{"compound": "TiPtCuAl", "space_group": "F-43m", "method": "r2SCAN meta-GGA", "shear modulus [GPa]": 46.3, "Young's modulus [GPa]": 128, "Poisson ratio": 0.38, "density [g/cm³]": 9.70, "hydrostatic bulk modulus [GPa]": 180, "universal anisotropy index": 7.4}
{"compound": "BaPtZn2Sn", "space_group": "I4mm", "method": "r2SCAN meta-GGA", "shear modulus [GPa]": 23.0, "Young's modulus [GPa]": 62.1, "Poisson ratio": 0.35, "density [g/cm³]": 8.32, "hydrostatic bulk modulus [GPa]": 67.7, "universal anisotropy index": 0.98}
{"compound": "NdIrGe2", "space_group": "Immm", "method": "r2SCAN meta-GGA", "shear modulus [GPa]": 63.8, "Young's modulus [GPa]": 164, "Poisson ratio": 0.28, "density [g/cm³]": 10.1, "hydrostatic bulk modulus [GPa]": 127, "universal anisotropy index": 0.28}
{"compound": "La2ScInO6", "space_group": "P2_1/c", "method": "r2SCAN meta-GGA", "shear modulus [GPa]": 73.9, "Young's modulus [GPa]": 193, "Poisson ratio": 0.30, "density [g/cm³]": 6.47, "hydrostatic bulk modulus [GPa]": 163, "universal anisotropy index": 0.06}
{"compound": "HfRuSn", "space_group": "P-62m", "method": "r2SCAN meta-GGA", "shear modulus [GPa]": 62.1, "Young's modulus [GPa]": 166, "Poisson ratio": 0.34, "density [g/cm³]": 12, "hydrostatic bulk modulus [GPa]": 170, "universal anisotropy index": 1.1}
{"compound": "C14H6AgN7O3", "space_group": "Cm", "method": "r²SCAN+rVV10", "shear modulus [GPa]": 3.1, "Young's modulus [GPa]": 8.8, "Poisson ratio": 0.40, "density [g/cm³]": 1.96, "hydrostatic bulk modulus [GPa]": 14.6, "universal anisotropy index": 6.9}
{"compound": "K2Pt(H2O2)(CN)4", "space_group": "C2/c", "method": "r2SCAN meta-GGA", "shear modulus [GPa]": 8.0, "Young's modulus [GPa]": 21.1, "Poisson ratio": 0.31, "density [g/cm³]": 2.89, "hydrostatic bulk modulus [GPa]": 16.6, "universal anisotropy index": 0.89}
{"compound": "Ba2AuZrS5", "space_group": "Cmc2_1", "method": "r²SCAN+rVV10", "shear modulus [GPa]": 22.5, "Young's modulus [GPa]": 58.6, "Poisson ratio": 0.30, "density [g/cm³]": 5.33, "hydrostatic bulk modulus [GPa]": 46.5, "universal anisotropy index": 1.5}
{"compound": "HfMnGa5", "space_group": "P4/mmm", "method": "r2SCAN meta-GGA", "shear modulus [GPa]": 46.2, "Young's modulus [GPa]": 120, "Poisson ratio": 0.29, "density [g/cm³]": 8.39, "hydrostatic bulk modulus [GPa]": 94.8, "universal anisotropy index": 1.2}
{"compound": "NiPtSb4", "space_group": "P2/m", "method": "r2SCAN meta-GGA", "shear modulus [GPa]": 51.4, "Young's modulus [GPa]": 132, "Poisson ratio": 0.29, "density [g/cm³]": 9.10, "hydrostatic bulk modulus [GPa]": 103, "universal anisotropy index": 0.83}
{"compound": "VO2", "space_group": "Pnma", "method": "r²SCAN+U", "shear modulus [GPa]": 24.6, "Young's modulus [GPa]": 48.3, "Poisson ratio": -0.02, "density [g/cm³]": 3.02, "hydrostatic bulk modulus [GPa]": 5.5, "universal anisotropy index": 9.8, "measured": "VO2 (P21/c): density = 4.65 g/cm³ (specific gravity); VO2 (monoclinic M1, P21/c): bulk modulus = 194 GPa (single crystal, 300 K, single-crystal XRD equation of state)"}
{"compound": "Mn7GaN2", "space_group": "P4/mmm", "method": "r2SCAN meta-GGA", "shear modulus [GPa]": 78.8, "Young's modulus [GPa]": 194, "Poisson ratio": 0.23, "density [g/cm³]": 6.43, "hydrostatic bulk modulus [GPa]": 120, "universal anisotropy index": 0.18}